SiAs2 in P-3m1 was studied in r2SCAN+rVV10, where its mean atomic volume equals 18 Å³/atom. In the lab, SiAs2 (Pa-3) shows a volume of 18.21 Å³/atom (diffraction).

Within r2SCAN, V2GaC in P63/mmc is found to have a mean atomic volume of 12 Å³/atom.

Within r2SCAN+rVV10, TlTaO2I2 in P4/mmm is found to have a mean atomic volume of 25 Å³/atom.

Cs2AgBi in Cmme was studied in HSEsol, where its mean atomic volume equals 44 Å³/atom.